DFT results

Within PBE0@PBE, W₂MoS₆ in P3m1 (+3% biaxial strain parallel to (0001), zero out-of-plane strain) is found to have a computed band-gap energy of 1.5 eV.
Within revTPSS, V6RuGe in Pm-3 is found to have a density of states N(E) averaged over approximately E_F ± 0.2 eV of 0.898 states/eV per atom.
Au₄Li in R-3m ((0001) biaxial strain, ε = -1.5%) was studied in SevenNet-l3i5 (machine-learned potential), where its elastic strain energy equals 5.439 meV/atom and its average in-plane normal stress (+ tensile, − compressive) equals -3.670 GPa.
PdFe in Pm-3m was studied in DFT (PBE) (remark: not the ground state), where its density of states N(E) averaged over approximately E_F ± 0.2 eV equals 1.415 states/eV per atom, its mean magnitude of the group velocity on the Fermi surface equals 2.768 10⁵ m/s, its spin polarization ratio near the Fermi energy equals -84.64 %, its elastic constant C11 equals 118.7 GPa, its elastic constant C12 equals 176.3 GPa and its elastic constant C44 equals 65.17 GPa.
Within r²SCAN+D4, AuBiNF in P3m1 is found to have a computed band-gap energy of 0.0 eV.
Al₅P₄As in R3m was studied in PET-MAD-S 1.6+D3(BJ) (machine-learned potential) (remark: without LO-TO splitting), where its maximum zone-center phonon frequency (no LO-TO splitting) equals 486 cm⁻¹.
Within DFT (PBE), Ba₂PbO₄ in I4/mmm (keeping the Ba₂SnO₄ lattice) is found to have an average distance from each atom to its closest neighbor of 2.263 angstrom and an average distance from the Pb site to its 6 nearest neighbors of 2.140 angstrom.
Within PW91, Fe2CoNi2 in I4mm is found to have a density of states N(E) averaged over approximately E_F ± 0.2 eV of 0.943 states/eV per atom, a spin polarization ratio near the Fermi energy of -48.90 % and a maximum site-projected spin moment of 2.426 Bohr magnetons.
LuGaAl2O6 in R3 was studied in SevenNet-0 (machine-learned potential), where its formation enthalpy equals -2.9 eV per atom.
Within DFT (PBE), SnZr2GeO8 in Pmm2 is found to have an effective mass of electrons of 0.29 m_0.
YNbO₄ in P2/c ((001) biaxial strain, ε = +2.4%) was studied in DFT (PBEsol), where its computed min. direct gap equals 3.727 eV. As measured, unstrained YNbO4 (C2/c) has an optical gap of 4.1 eV (absorbance spectrum).
Within SCAN, Hf₄C₃N in R-3m (remark: doubtful: it includes the strain energy of another functional's geometry) is found to have a formation enthalpy of -1.4 eV per atom.
Within RPBE, Li₄CuCoO₄ in P2/m ((001) biaxial strain, ε = -1%) is found to have a computed band-gap energy of 0.0 eV.
Cd₃Se₂Te in Immm was studied in WC, where its mean atomic volume equals 24 Å^3/atom.
Within DFT-LDA, CoNi₂Cu₃ in Pmmm is found to have a net spin moment of 0.4 μB per atom.
MgScGaO₄ in R3m was studied in SevenNet-l3i5 (machine-learned potential), where its formation enthalpy equals -2.7 eV per atom.
Within r2SCAN meta-GGA, Ge₂SnZrO₆ in Fm-3m is found to have an effective mass of electrons of 0.32 m_0.
Within mBJ, Y₂ScGaN₄ in R-3m (ε = -4.5% along [1-100], all other strain components zero) is found to have a m_h* (harmonic average over directions) of 0.765 m_0.
CuPt-ordered InAlP2 in R3m was studied in DFT (PBEsol), where its computed band-gap energy equals 1.3 eV. Experiment gives In0.5Al0.5P (zincblende random alloy, F-43m) a smallest direct gap of 2.6 eV (film, low-temperature optical absorption).
cubic perovskite CaTiO₃ was studied in GW (G0W0 from PBE), where its computed min. direct gap equals 3.895 eV. In experiments on CaTiO3 (orthorhombic perovskite, Pnma), the smallest direct gap is 3.5 eV (Gamma-Gamma, approximate).
Within DFT (PBE), Zn₂TiSnO₆ in C2/m is found to have an average distance from the Sn site to its 6 nearest neighbors of 2.088 angstrom.
In₂AsAlN₄ in I-42m was studied in PET-MAD-S 1.6 (machine-learned potential) (remark: without LO-TO splitting), where its maximum zone-center phonon frequency (no LO-TO splitting) equals 642 cm⁻¹.
Within SCAN, Mo₂N in R-3m is found to have a density of states N(E) averaged over approximately E_F ± 0.2 eV of 0.530 states/eV per atom and a mean magnitude of the group velocity on the Fermi surface of 4.190 10⁵ m/s.
ZrTiSi₂ in Pmc2₁ (ε = +1% along [001], all other strain components zero) was studied in DFT (PBEsol), where its density of states N(E) averaged over approximately E_F ± 0.2 eV equals 0.299 states/eV per atom, its elastic strain energy equals 1.062 meV/atom and its uniaxial stress σ (positive in tension) equals 2.267 GPa.
Within DFT (PBE), TaNbC₂ in P-6m2 ((11-20) biaxial strain, ε = +1.2%) is found to have a density of states N(E) averaged over approximately E_F ± 0.2 eV of 0.856 states/eV per atom, a mean magnitude of the group velocity on the Fermi surface of 3.262 10⁵ m/s, an elastic strain energy of 6.592 meV/atom and an average in-plane normal stress (+ tensile, − compressive) of 7.362 GPa.
Within vdW-DF-cx, Zr₂CSi in Pmmn (remark: doubtful: it includes the strain energy of another functional's geometry) is found to have a formation enthalpy of -0.7 eV per atom.
Pb₂HfTiO₆ in R3m was studied in DFT (PBEsol), where its density ρ equals 9.286 g/cm^3, its average distance from each atom to its closest neighbor equals 2.057 angstrom, its lattice constant a equals 5.689 angstrom, its lattice constant c equals 14.11 angstrom and its shortest Pb–X distance (X any atom) equals 2.465 angstrom.
WVSe₃Te in P3m1 (keeping the WMoSe₃Te lattice) was studied in rev-vdW-DF2, where its net spin moment equals 0.1 μB per atom.
Within DFT (PBEsol), ZnSe in F-43m (on the lattice of ZnS) is found to have an average distance from each atom to its closest neighbor of 2.319 angstrom and an average distance from the Se site to its 4 nearest neighbors of 2.319 angstrom.
Within RPBE, ZrP2 in Pnma is found to have a computed band-gap energy of 0.0 eV.
NiSnO₃ in R-3 was studied in DFT (PBE), where its maximum site-projected spin moment equals 1.576 Bohr magnetons.
Within r2SCAN meta-GGA, GaAl₄PAs₄ in R3m ((0001) biaxial strain, ε = +1%) (remark: without LO-TO splitting) is found to have a maximum zone-center phonon frequency (no LO-TO splitting) of 438 cm⁻¹.